Computed values

Task: estimate the SOGGA result for monoclinic AlNbO₄.
Answer: calculated VBM–CBM gap 3.56 eV

Task: estimate the EAM (force field) result for orthorhombic Zr₄PdAg [Cmmm] (remark: doubtful: it relaxed to a cell whose proportions differ from the given one's by over 8%).
Answer: modulus of rigidity (Hill average) 25.44 GPa, E_Hill 71.33 GPa, Hill-averaged Poisson ratio 0.402, polycrystalline longitudinal sound velocity 4.529 km/s, transverse wave speed cT in a polycrystalline solid 1.833 km/s and Debye temperature (elastic) 223.4 K

Task: estimate the WC result for Sr2HgO2Br2 [C2/m].
Answer: calculated VBM–CBM gap 3.14 eV

Task: estimate the r2SCAN+D3(BJ) result for monoclinic Ta₃VC₂Si₂ [Pm].
Answer: formation energy -0.51 eV/atom

Task: estimate the PET-MAD-S 1.6+D3(BJ) (machine-learned potential) result for ZnHg3Se4 [I-42m].
Answer: formation energy -0.39 eV/atom

Q: What does DFT-PBEsol give for cubic Mo₆CuAl [Pm3̄]?
A: The polycrystalline longitudinal sound velocity is 6.560 km/s, the transverse wave speed cT in a polycrystalline solid is 3.544 km/s and the Debye temperature (elastic) is 481.4 K.

Task: estimate the DFT-r2SCAN result for orthorhombic Mg₂OS [Pmmn] (+1.6% isotropic strain within the (001) plane).
Answer: average volume per atom 14.1 Å^3/atom

Task: estimate the DFT-r2SCAN result for orthorhombic ordered Ga₀.₇₅Al₀.₂₅P₀.₂₅Sb₀.₇₅ [Pmm2].
Answer: formation energy -0.29 eV/atom

Q: What does evGW0@PBEsol give for zinc blende MgSe [F4̄3m]?
A: The calculated VBM–CBM gap is 4.20 eV.
Experimentally, it has a band gap of 4.0 eV (zincblende).

Q: What does optPBE-vdW give for cubic ordered Sr₀.₅Ca₀.₅Cd [Fm3̄m] (remark: without LO-TO splitting)?
A: The highest Γ-point phonon frequency is 142 cm-1.

Q: What does MACE-MPA-0 (machine-learned potential) give for tetragonal ZnCu₄S₄Te [I4̄]?
A: The lowest q = 0 optical phonon frequency ν_opt (minus sign if imaginary) is 66.30 cm-1.

Q: What does DFT-PBEsol give for orthorhombic PbGe₃Si [Imm2] (-1.5% strain applied along the [010] axis)?
A: The average volume per atom is 25.2 Å^3/atom.

Task: estimate the optPBE-vdW result for orthorhombic ReSn₄ [Fmmm] (in the unit cell of MnSn₄).
Answer: calculated VBM–CBM gap 0.00 eV

Q: What does r2SCAN+rVV10 give for trigonal ordered TiS₁.₅Te₀.₅ [P3m1]?
A: The formation energy is -1.40 eV/atom.

Q: What does DFT-PBEsol give for tetragonal MoAgPt [I4mm] (in the unit cell of MoRhPt)?
A: The electron-phonon resistivity at 300 K is 11.5 uOhm cm.

Q: What does DFT-PBEsol give for cubic Ti₆PdPt [Pm3̄] (+2.25% isotropic strain within the (110) plane)?
A: The lowest q = 0 optical phonon frequency ν_opt (minus sign if imaginary) is 119.0 cm-1.

Task: estimate the PBEsol+SOC result for LaNi2P2 [I4/mmm].
Answer: DOS within ~0.4 eV of EF 0.433 states/eV per atom

Task: estimate the r2SCAN+D3(BJ)-ATM result for InP (+2.4% strain applied along the [110] axis).
Answer: average volume per atom 25.7 Å^3/atom
In experiments on unstrained InP (F-43m), the volume is 25.27 Å³/atom (diffraction).

Task: estimate the DFT (LDA) result for NaHS [I4/m] (+1.2% biaxial strain in the (001) plane).
Answer: strain energy per atom 1.079 meV per atom and avg. in-plane stress (+ = tension) 0.776 GPa

Task: estimate the PBEsol+DMFT result for tetragonal MgCo [P4/mmm].
Answer: largest persistent d-electron local moment in the paramagnet 0.991 Bohr magnetons, max. instantaneous d moment 1.527 Bohr magnetons and mass enhancement m*/m 3.558

Task: estimate the WC result for hexagonal Ni₃InSn₂ [P6/mmm] (+1.5% isotropic strain within the (0001) plane).
Answer: calculated VBM–CBM gap 0.00 eV

Task: estimate the DFT-HSE06 result for rhombohedral Sc₃Ga₂Al₂N₇ [R3̄m] (in the unit cell of Sc₃In₂Al₂N₇).
Answer: calculated VBM–CBM gap 1.57 eV

Task: estimate the DFT-HSE06 result for monoclinic MgPb₂SnSe₄ [C2/m] (at 2 GPa).
Answer: lowest q = 0 optical phonon frequency ν_opt (minus sign if imaginary) 49.83 cm-1

Q: What does optB86b-vdW give for tetragonal Fr₂AsOCl₅ [I4mm] (remark: doubtful: it includes the strain energy of another functional's geometry)?
A: The formation energy is -1.38 eV/atom.